Calculated properties

mu-Ta₇Fe₆, treated as non-magnetic | TPSS | density of states within about 0.4 eV of the Fermi level: 1.375 states/eV per atom
CuAu-type InGaAs₂, biaxial ε∥ = +0.8%, (001) plane | DFT (LDA) (remark: without LO-TO splitting) | highest zone-center phonon frequency: 242 cm-1
NaLiCu2Se2 in P4mm | DFT (LDA) | formation energy: -0.63 eV/atom
anti-rutile Ti₂N | DFT-PBEsol | volume: 12.1 Å³/atom; vs expt.: volume = 12.37 Å³/atom (diffraction)
TaNbMo₂Ni₁₂ in Pmm2, #25 | DFT (LDA) | formation energy: -0.27 eV/atom
CoCl₂, nanosheet | DFT-PBE | largest spin moment on one atom: 2.467 μB
TaCrH in Amm2 | MACE-MPA-0 (machine-learned potential) | shear modulus (Hill average): 81.45 GPa | Young's modulus (Hill average): 215.3 GPa | Poisson's ratio (Hill average): 0.321 | longitudinal speed of sound in a polycrystal: 5.030 km/s | transverse speed of sound in a polycrystal: 2.580 km/s | elastic Debye temperature: 391.9 K
CaF2-type CoSi₂, [111] axis strained uniaxially by -3% | DFT-r2SCAN | density of states within about 0.2 eV of the Fermi level: 0.321 states/eV per atom | mean Fermi velocity: 7.763 10⁵ m/s | uniaxial stress, positive in tension: -8.495 GPa
Hf₂WMo₃N₆ in P3m1, #156, pressure: 6 GPa | DFT-PBEsol | density of states within about 0.4 eV of the Fermi level: 0.379 states/eV per atom
InGa₃N₄ in P-6m2, #187 | PET-OMat-S (machine-learned potential) | formation energy: -0.08 eV/atom
Ga3AlAs2Bi2 in Cm | DFT-PBE | volume: 28.3 Å³/atom
rock-salt AgCl in Fm-3m, #225, shear strain of +2.25% between the [110] and [001] directions | GFN1-xTB (tight binding) | energy relative to the unstrained cell: 0.085 meV/atom | shear stress: 0.059 GPa
BaCaNb₂O₆ in P4/mmm, #123 | MACE-MPA-0 (machine-learned potential) | bulk modulus: 170 GPa
Hf₂Ta₃NbC₆ in Pm, #6, biaxial ε∥ = -2%, (001) plane | MACE-MPA-0 (machine-learned potential) | energy relative to the unstrained cell: 19.86 meV/atom | mean in-plane stress, positive in tension: -14.15 GPa
Ge3Sn in P-3m1, -1.6% biaxial strain in the (0001) plane | GFN1-xTB (tight binding) (remark: without LO-TO splitting) | highest zone-center phonon frequency: 246 cm-1
BaSrHf2O6 in P4/mmm, -1% biaxial strain in the (001) plane | PET-OMAD-S (machine-learned potential) | volume: 13.8 Å³/atom